Simulation summary

| crystal | space group | system | theory | calculated band gap [eV] | lab value |
|---|---|---|---|---|---|
| Sc₆AsP₂Sb₃ | C2/m, #12 | - | HSE06 | 0.0 | - |
| Hf4Fe4Cu2Rh2AlIn3 | Fmm2 | +1% biaxial strain in the (001) plane | HSE06 | 0.0 | - |
| ordered In₀.₇₅Ga₀.₂₅Te₀.₂₅Se₀.₇₅ | R3m, #160 | - | HSE06+D3 | 0.9 | - |
| ordered Sn₀.₇₅Ge₀.₂₅Te | P2/c, #13 | - | WC | 0.0 | - |
| Bi₂LaAlO₆ | R3, #146 | - | HSE06 | 4.0 | - |
| AlTaO₄ | Cmcm, #63 | - | GW (G0W0 from r2SCAN) | 6.1 | - |
| ordered W₀.₂₅Mo₀.₇₅Se₂ | P6̄m2, #187 | (0001) plane strained biaxially by -1% | HSE06+D3 | 1.5 | - |
| ordered ZnSn₀.₅Ge₀.₅N₂ | Pmn2₁, #31 | (010) plane strained biaxially by +2.25% | DD-r2SCANH | 1.7 | - |
| Co2Fe5Pd3 | P2/m | - | r2SCAN | 0.0 | - |
| CuSnSb | I4mm, #107 | - | HSE06+D3(BJ) | 0.0 | - |
| CdMn₂Rh₃ | P4/mmm, #123 | - | LDA | 0.0 | - |
| K₂CdSiTe₄ | Fmm2, #42 | (010) plane strained biaxially by +2.25% | LDA | 0.6 | - |
| Ir₅Co | Cmmm, #65 | - | PBEsol | 0.0 | - |
| Al2Te3 | I41md | - | r2SCAN | 2.1 | Al2Te3 (phase not stated): band gap = 2.4 eV |
| C₂N₂S₂Se | Pnma, #62 | under 1.5 GPa | DD-RSH-CAM | 4.0 | - |
| Sr₃HfMn₂O₉ | P3̄m1, #164 | - | PBEsol+DMFT | 2.4 | - |
| Co₃Zn | Imm2, #44 | in the unit cell of Rh₃Zn | r2SCAN | 0.0 | - |
| LaInAl2O6 | R32 | - | PBEsol | 1.9 | - |
| Ge₂SnTe₄ | C2/m, #12 | - | LDA | 0.0 | - |
| NbPtAg₃Pd | Pm, #6 | ordered variant in Pm | HSEsol | 0.0 | - |
| AuInS₂ | P4₂/m, #84 | (001) plane strained biaxially by +1% | LDA | 2.5 | - |
| cubic perovskite CaRuO₃ | - | - | HSE06 | 0.0 | CaRuO3 (Pnma): band gap = 0 eV (a metal, no gap) |
| Ca2CuGe2 | C2/m | +1% uniaxial strain along [100], other dimensions held | r2SCAN | 0.0 | - |
| OsO2F4 | P61 | +0.5% biaxial strain in the (0001) plane | DD-RSH-CAM | 6.1 | - |
| LaYRh₂In₄ | C2/m, #12 | under 3 GPa | SCAN | 0.0 | - |
| SnBi₄S₇ | Cm, #8 | -4.5% strain along the [100] axis, no transverse cell relaxation | r2SCAN | 0.5 | - |
| BaFeCoP2 | C2 | - | HSE06 | 0.0 | - |
| LaTaN₂O | P2₁/c, #14 | - | PBEsol | 1.4 | LaTaN2O (perovskite): optical gap = 2.0 eV (powder, from absorption onset wavelength, diffuse reflectance) |
| BaCa₂NP | P4/mmm, #123 | under 4.5 GPa | PBEsol | 0.0 | - |
| TlGaF₆ | R3̄, #148 | (0001) plane strained biaxially by +1.5% | r2SCAN | 3.5 | - |
| Mg₆TiO₈ | Fm3̄m, #225 | - | HSE06 | 5.5 | - |
| PdS₂ | Pnnm, #58 | +3.6% (100) biaxial strain, out-of-plane dimension fixed | HSE06 | 0.0 | unstrained PdS2 (Pbca): band gap = 0.7 eV |